At the PBEsol level, B2 WMo (under uniaxial strain of -4.5% in the [111] direction) shows an average volume per atom of 15.3 Å^3/atom.
According to revPBE, cubic BAs has a theoretical Eg^dir of 3.445 eV. Experimentally, it has a smallest direct gap of 4.12 eV (zinc blende, 300 K, spectroscopic ellipsometry).
At the PBE level, CrIr3 (Pm-3m) shows a density of 18.79 g/cc, an average nearest-neighbor distance ⟨dNN⟩ of 2.698 Å, a unit-cell parameter a of 3.815 Å and an average of the 12 shortest interatomic distances from the Cr site of 2.698 Å. In experiments on it, a = 3.801 Å (α', ordered Cu3Au type).
According to MACE-MPA-0 (machine-learned potential), B1 Co1 Ni1 (Fmmm, #69) has a lowest zone-center optical phonon frequency (negative if imaginary) of 124.5 cm^-1.
According to PBE+U, Fe1 Mn1 O6 Sr4 (Cc, #9) has an E_form of -2.59 eV per atom.
According to vdW-DF-C09, Bi2RuFeO6 (R3) (remark: not the ground state; doubtful: it includes the strain energy of another functional's geometry) has an E_form of -1.38 eV per atom.
At the WC level, N2 Ta1 Zr1 (P-6m2, #187) shows an electronic density of states near the Fermi level (within about 0.2 eV) of 0.446 states/eV per atom and a mean magnitude of the group velocity on the Fermi surface of 6.237 10⁵ m/s.
At the HSE06@PBE level, an ultrathin sheet of Mo1 Se2 (+2.4% in-plane uniaxial strain perpendicular to the shortest lattice vector) shows a theoretical electronic band gap of 1.80 eV.
At the PBE+U level, Co1 Eu4 In1 (F-43m, #216) shows a net spin moment of 4.82 Bohr magnetons per atom.
At the r2SCAN level, ScRh6C2Te2 (Pm) (remark: doubtful: it includes the strain energy of another functional's geometry) shows an E_form of -0.06 eV per atom.
At the PBEsol level, C1 Ge1 Si2 (P3m1, #156) (under uniaxial strain of +0.75% in the [1-100] direction) shows an electronic density of states near the Fermi level (within about 0.4 eV) of 0.227 states/eV per atom, a strain energy of 0.293 meV atom⁻¹ and a uniaxial stress (+ tensile, − compressive) of 0.880 GPa.
At the LDA level, γ-GeTe (remark: doubtful) shows an E_form of -0.09 eV per atom. In experiments on GeTe (R3m), the formation enthalpy is -49.5 kJ/mol, or -0.2565 eV/atom (powder, 298 K).